C28H14S2 (P-1): calculated and measured properties

Volume
- measured: 10.58 Å³/atom (297 K, diffraction)
- calculated, HSE06+D3: 10.49 Å³/atom